Calculated properties

With r2SCAN, we obtain for CsRbH2Cl4 [I422] (at 0.5 GPa) (remark: doubtful) a hole effective mass mh* harmonically averaged over directions of 1.457 m_0.
Calculations on rhombohedral Mg3Hg4Se2Te5 [#160] (at 2 GPa) with PBEsol yield a V/N of 30.6 A^3/atom.
With r2SCAN, we obtain for ZnPb4SSe4 [I4/m] a V/N of 27.0 A^3/atom.
Calculations on orthorhombic lanthana (La2O3) [#62] (ε_biax = -0.5% in the (100) plane) with PBEsol yield a hole effective mass mh* harmonically averaged over directions of 2.529 m_0, a strain energy per atom of 0.534 meV per atom and a direction-averaged in-plane stress σip (positive for tension) of -0.954 GPa.
With PET-OMat-S (machine-learned potential), we obtain for cubic FeIr3 [#221] (+0.75% uniaxial deformation along [110]) a strain energy per atom of 0.948 meV per atom and a σ (uniaxial, tension positive) of 2.863 GPa.
With PBEsol, we obtain for rhombohedral PbWF6 [#148] a formation energy per atom of -2.30 eV/atom.
Calculations on tetragonal RbCO [#139] with r²SCAN+rVV10 yield a V/N of 18.0 A^3/atom.
Calculations on trigonal W2Mo2Se3Te5 [#156] (ε_biax = -4.5% in the (0001) plane) with rev-vdW-DF2 (remark: doubtful: the gap is so narrow that the bands may be inverted) yield a hole effective mass mh* harmonically averaged over directions of 0.484 m_0.
Calculations on chalcopyrite CuBSe2 [I-42d] (at 12 GPa) with DD-RSH-CAM yield a calculated electronic band gap of 2.28 eV.
Calculations on monoclinic Li3MgRu4Zn4 [#8] with BLYP yield a calculated electronic band gap of 0.00 eV.
With SevenNet-l3i5 (machine-learned potential), we obtain for tetragonal Ni10AlGaAs2 [#139] a formation energy per atom of -0.32 eV/atom.
With LAK, we obtain for chalcopyrite magnesium silicon arsenide [#122] (remark: doubtful: it includes the strain energy of another functional's geometry) a formation energy per atom of -0.37 eV/atom.
Calculations on tetragonal dimanganese boride (Mn2B) [#140] (ε_biax = -1.5% in the (001) plane) with PBEsol+DMFT yield a largest lasting magnetic moment of any d shell in the paramagnetic regime of 0.366 μ_B, an instantaneous d-shell moment (maximum over sites) of 1.961 μ_B and a quasiparticle mass enhancement of 1.456.
Calculations on rhombohedral LaFCl2 [#160] (+1.5% uniaxial deformation along [1-100]) with HSE06+D3 yield a unit-cell parameter a of 4.200 Å, a density of 3.846 g cm⁻³, an avg. NN distance rNN of 2.686 Å, a shortest Cl–neighbor distance in the first coordination shell of 2.970 Å and a longest Cl bond length in the first coordination shell of 3.024 Å.
Calculations on monoclinic K3Rb3H4F2 [#5] with PET-MAD-S 1.6 (machine-learned potential) yield a formation energy per atom of -1.15 eV/atom.
Calculations on rhombohedral Zr4NbN5 [#166] with PET-OMat-S (machine-learned potential) yield a shear modulus (VRH average) of 125.9 GPa, a modulus of elasticity (Hill average) of 323.0 GPa, an elastic stiffness coefficient c11 of 402.4 GPa, an elastic stiffness coefficient c12 of 153.3 GPa, an elastic stiffness coefficient c13 of 186.1 GPa and an elastic stiffness coefficient c33 of 372.8 GPa.
With MEAM (force field), we obtain for Pt2Mo-type VNi2 [#71] (shear strain of +4.5% between the [010] and [100] directions) (remark: doubtful: it relaxed to a cell whose proportions differ from the given one's by over 8%) a strain energy per atom of 10.05 meV per atom and a tangential stress of 5.881 GPa.
With r2SCAN, we obtain for cubic NpCo2 [#227] a V/N of 13.0 A^3/atom. Measurements on it find a volume of 14.56 Å³/atom (diffraction).
Calculations on monoclinic InGa5Te3Se3 [#8] (ε_biax = +0.5% in the (001) plane) with r²SCAN+D3(BJ) yield a unit-cell parameter a of 17.23 Å, a unit-cell edge length b of 3.989 Å, a cell length c of 10.42 Å, a density of 5.192 g cm⁻³, an avg. NN distance rNN of 2.513 Å and a shortest Te–neighbor distance in the first coordination shell of 2.633 Å.
Calculations on cubic NbPtCu4 [#216] (ε_biax = +1.2% in the (001) plane) with SG4 yield a N(E) within ~0.2 eV of EF of 0.597 states/eV per atom, a strain energy per atom of 3.597 meV per atom and a direction-averaged in-plane stress σip (positive for tension) of 4.012 GPa.
With r²SCAN+D3(BJ), we obtain for hexagonal ZrOTe [#186] a reflectivity at 589 nm of 33.56 %, a 589 nm refractive index of 3.395, a k (589 nm) of 1.060, a 193 nm refractive index of 2.078 and a k (193 nm) of 1.906.
Calculations on trigonal LaTiNbO6 [#163] with SevenNet-l3i5 (machine-learned potential) yield a V/N of 13.9 A^3/atom.
With OFR2, we obtain for Na2YLaO4 [P2/m] a V/N of 14.6 A^3/atom.
Calculations on monoclinic B5N3As2 [#8] (ε_biax = +2% in the (001) plane) with PBEsol yield a N(E) within ~0.2 eV of EF of 0.018 states/eV per atom, a strain energy per atom of 9.876 meV per atom and a direction-averaged in-plane stress σip (positive for tension) of 9.196 GPa.